Crystal, Space group, Theory, Remark, Volume [Å³ per atom], experiment
VWMo2Si8, Cmm2, PET-OMat-S (machine-learned potential), -, 13.4, -
NbV5W4, P4/mmm, DFT-PBEsol, -, 14.4, -
CaRuB, P4/nmm, DFT-PBEsol, -, 20.8, -
PdCuIn4, P4/mmm, DFT (LDA), -, 20.3, -
Ti2V10Cr3Mo, Pmmm, DFT-PBEsol, -, 13.1, -
Ag2RuBr6, R-3, BEEF-vdW, -, 30.0, -
Ca2Cu3Al, P63/mmc, DFT-r2SCAN, -, 18.1, -
Ta3Mo3C4N2, P2, PET-OMAD-S (machine-learned potential), -, 10.5, -
Ni3Cu2Al, C2/m, SevenNet-l3i5 (machine-learned potential), doubtful, 11.3, -
Ti3ZnC, R-3m, DFT-r2SCAN, -, 14.3, -
TlAgMnSnBr6, R3, MS0, -, 31.4, -
Hg2ZnO3, Cmc21, DFT-PBEsol, -, 15.2, -
zinc-blende ZnPo, -, DFT-PBEsol, -, 31.0, volume 31.39 Å³/atom (diffraction)
TiNb4Mo5, P4/mmm, DFT-r2SCAN, -, 16.5, -
MoRh3Al2, P4/mmm, DFT-PBEsol, -, 13.5, -
Al2PSb, Pmn21, PBEsol+D3(BJ), -, 23.7, -